monoclinic NbNO (space group C2/m)
functional: r2SCAN
remark: doubtful: it includes the strain energy of another functional's geometry
E_f: -1.99 eV per atom

orthorhombic TlRbTe (space group Pnma)
functional: PBEsol
E_f: -0.61 eV per atom

Cd3FeO4 (space group Fmmm)
functional: PBE
remark: not the ground state
E_f: -0.88 eV per atom

α-ZrSi (space group Pnma)
functional: PET-OMat-S (machine-learned potential)
E_f: -0.94 eV per atom
measured: formation enthalpy -37 kcal/mol (FeB type, 298 K)

orthorhombic ordered RbCaCl2.5Br0.5 (space group Cmmm)
functional: PBEsol
E_f: -2.25 eV per atom

K3Na3Sb2O8 (space group P2)
functional: PBE
remark: doubtful: it includes the strain energy of another functional's geometry
E_f: -1.45 eV per atom

orthorhombic Al2GaAs3 (space group Immm)
functional: PBEsol
E_f: -0.17 eV per atom

monoclinic Ti3LaSi4 (space group Pm)
functional: LDA
E_f: -0.60 eV per atom

Sb6SSe2Te6 (space group Cm)
functional: PBE+D3(BJ)
E_f: -0.16 eV per atom

trigonal CuCoSbAs (space group P3m1)
functional: PBEsol
E_f: -0.11 eV per atom

GaAlN2 (space group P3m1)
functional: PET-OMat-S (machine-learned potential)
E_f: -0.99 eV per atom

rhombohedral GeSb2Se2Te2 (space group R3m), ultrathin sheet, layer count 1
functional: PBE
remark: doubtful: it includes the strain energy of another functional's geometry
E_f: -0.16 eV per atom

tetragonal Cs3BrI2 (space group P4/mmm)
functional: PBEsol
E_f: -1.78 eV per atom

SrCd (space group Pm-3m)
functional: WC
remark: doubtful: it includes the strain energy of another functional's geometry
E_f: -0.33 eV per atom

1T'-MoTe2
functional: PBE+rVV10L
remark: doubtful: it includes the strain energy of another functional's geometry
E_f: -0.23 eV per atom
measured: formation enthalpy -84 kJ/mol (powder, 298.15 K, quoted from O'Hare and Hope)

ReWMo2O12 (space group I4mm)
functional: PBE
remark: doubtful: it includes the strain energy of another functional's geometry
E_f: -1.91 eV per atom